Ga3PAs2 (space group P3m1) by GW (G0W0 from PBE) => computed E_g 1.64 eV
B2NSb (space group P-6m2) by HSE06 => computed E_g 0.00 eV
In2YAl3N6 (indium yttrium aluminum nitride) (space group Cm) by HSE06@PBE => computed E_g 2.60 eV
Ba3SnNb2O9 (space group P-3m1) by PBE => computed E_g 1.19 eV
carbon dioxide (space group P6_422) by PBEsol (remark: doubtful) => computed E_g 6.25 eV
Pb6SSe2Te3 (space group C2/m) by PBE0@PBE => computed E_g 1.36 eV
Li2LuCl5 (lithium lutetium chloride) (space group I4/m), -1.5% [110] uniaxial strain by PBE => computed E_g 4.83 eV
RuSTe (space group Cm) by r²SCAN => computed E_g 0.00 eV
KLiTe (potassium lithium telluride) (space group P4/nmm), biaxially strained by +2% in the (001) plane by GW (G0W0 from LDA) => computed E_g 3.62 eV
Ag-In compound Ag7In5 (space group Imm2), +0.8% [100] uniaxial strain by PBEsol => computed E_g 0.00 eV
SnPbO2 (tin lead oxide) (space group Cmc2_1) by LDA => computed E_g 1.38 eV
willemite-II silicon nitride, -2% [111] uniaxial strain by GFN1-xTB (tight binding) => computed E_g 4.53 eV [measured: unstrained Si3N4 (amorphous): band gap 5.0 eV (approximate value)]
Sn2Pt2S7Se (space group Cm) by HSE06@PBE => computed E_g 1.62 eV
LiInO2 (space group R-3m), +1.5% uniaxial strain along [0001], other dimensions held by PBEsol => computed E_g 2.32 eV [measured: LiInO2 (I41/amd): optical gap 4.0 eV (from a Tauc plot, at an unstated temperature, by diffuse reflectance, on a powder)]
NaCl-type thallium(I) iodide, biaxially strained by -0.5% in the (001) plane by HSE06@PBE => computed E_g 2.69 eV [measured: unstrained TlI (Cmcm): band gap 2.79 eV]
CrMn5GaGe (space group Amm2) by SCAN (remark: doubtful) => computed E_g 0.00 eV